Computed values

Calculations on monteponite (cadmium(II) oxide) with PBEsol yield a ΔE_f of -1.06 eV atom⁻¹. In the lab, it shows a formation enthalpy of -258.4 kJ/mol (298 K, Kubaschewski thermochemical tables).
Calculations on Mo2 W1 (P-3m1, no. 164) with PET-OMAD-S (machine-learned potential) yield a ΔE_f of 0.00 eV atom⁻¹.
With PBEsol, we obtain for Ag2 Sr1 (Imma, no. 74) a ΔE_f of -0.27 eV atom⁻¹.
With PBE, we obtain for Co1 Ir1 Rh2 (Pmm2, no. 25) a ΔE_f of 0.02 eV atom⁻¹.
Calculations on Ga4PAs2Sb (Cm) with MACE-MPA-0 (machine-learned potential) yield a ΔE_f of -0.29 eV atom⁻¹.
With PBEsol, we obtain for B27-titanium monoboride a ΔE_f of -0.89 eV atom⁻¹. As measured, it has a formation enthalpy of -38.3 kcal/mol (298 K, high-temperature equilibrium).
Calculations on alpha-GeTe (R3m) with SCAN (remark: doubtful: it includes the strain energy of another functional's geometry) yield a ΔE_f of -0.05 eV atom⁻¹. When GeTe (R3m) is measured, the formation enthalpy is -7.8 kcal/mol, or -0.169 eV/atom (298 K).
With LDA, we obtain for Ruddlesden-Popper Ba2ZrO4 (remark: doubtful: it includes the strain energy of another functional's geometry) a ΔE_f of -3.47 eV atom⁻¹.
With r²SCAN, we obtain for InScO3 (R3c) (remark: doubtful: it includes the strain energy of another functional's geometry) a ΔE_f of -2.81 eV atom⁻¹.
Calculations on KAgO (I4/mmm) with LDA yield a ΔE_f of -0.91 eV atom⁻¹.
With PET-OMAD-S (machine-learned potential), we obtain for Al1 As1 Ga2 Sb2 (P3m1, no. 156) a ΔE_f of -0.16 eV atom⁻¹.
With PET-OMAD-S (machine-learned potential), we obtain for Br1 Cl5 Cs2 Pb1 Sn1 (P4/mmm, no. 123) a ΔE_f of -1.49 eV atom⁻¹.
Calculations on Al1 Ga1 La2 O6 (R-3, no. 148) with PBEsol yield a ΔE_f of -3.13 eV atom⁻¹.
Calculations on Y2InGa9N12 (P1) with PBE yield a ΔE_f of -0.48 eV atom⁻¹.
Calculations on Nb1 S2 Se2 Sn1 (Cm, no. 8) with MACE-MPA-0 (machine-learned potential) (remark: doubtful: it includes the strain energy of another functional's geometry) yield a ΔE_f of -0.57 eV atom⁻¹.
Calculations on Ba1 N2 O12 Si6 Sr2 (P-3, no. 147) with MACE-MPA-0+D3(BJ) (machine-learned potential) yield a ΔE_f of -2.90 eV atom⁻¹.
Calculations on In3AsSb2 (I-4m2) with LAK (remark: doubtful: it includes the strain energy of another functional's geometry) yield a ΔE_f of -0.35 eV atom⁻¹.
Calculations on As1 Ga3 P1 Sb1 (P3m1, no. 156) with SevenNet-l3i5 (machine-learned potential) yield a ΔE_f of -0.26 eV atom⁻¹.
Calculations on Ge2Sc2Te5 (Cm) with PW91 (remark: doubtful: it includes the strain energy of another functional's geometry) yield a ΔE_f of -0.69 eV atom⁻¹.
Calculations on Cd1 F6 H2 Mg3 (C2/m, no. 12) with PBEsol yield a ΔE_f of -2.44 eV atom⁻¹.
With PBE, we obtain for Co1 Fe1 Sn2 (P6/mmm, no. 191) a ΔE_f of -0.04 eV atom⁻¹.
With rev-vdW-DF2, we obtain for WMo3SeTe7 (Pm) (remark: doubtful: it includes the strain energy of another functional's geometry) a ΔE_f of -0.14 eV atom⁻¹.
Calculations on ordered Ge0.3Si0.7 (Cm, no. 8) with PBE yield a ΔE_f of 0.02 eV atom⁻¹.
Calculations on SnGeBiSb3Te8 (Pm) with SCAN (remark: doubtful: it includes the strain energy of another functional's geometry) yield a ΔE_f of 0.01 eV atom⁻¹.
Calculations on α-cristobalite germania (P41212, no. 92) with PBE+D3 (remark: doubtful: it includes the strain energy of another functional's geometry) yield a ΔE_f of -1.59 eV atom⁻¹. Experiment gives GeO2 (amorphous) a formation enthalpy of -539.39 kJ/mol (298 K).
Calculations on wolframite-type scandium tantalate (P2/c, no. 13) with PBE (remark: doubtful: it includes the strain energy of another functional's geometry) yield a ΔE_f of -3.17 eV atom⁻¹.
Calculations on a sheet of 2H-WSSe (P63mc) (1 layer) with LDA yield a ΔE_f of -0.78 eV atom⁻¹.
Calculations on rock-salt BaO (Fm-3m) with PBE+D4 (remark: doubtful: it includes the strain energy of another functional's geometry) yield a ΔE_f of -2.60 eV atom⁻¹. In the lab, it shows a formation enthalpy of -2.84 eV/atom (quoted experimental value).
Calculations on HfSiO4 (hafnium orthosilicate) (Cmmm, no. 65) with PBEsol yield a ΔE_f of -3.06 eV atom⁻¹. In the lab, HfSiO4 (I41/amd) shows a formation enthalpy of -2050 kJ/mol, or -3.542 eV/atom (powder, 298 K, drop solution calorimetry).
Calculations on ordered Sb2S1.5Se1.5 (P21/m, no. 11) with PBE+D3(BJ) yield a ΔE_f of -0.32 eV atom⁻¹.
With PBE, we obtain for Al6As3Sb2P (Cm) (remark: doubtful: it includes the strain energy of another functional's geometry) a ΔE_f of -0.38 eV atom⁻¹.
With PET-OMat-S (machine-learned potential), we obtain for HfNb2C3 (Immm) a ΔE_f of -0.70 eV atom⁻¹.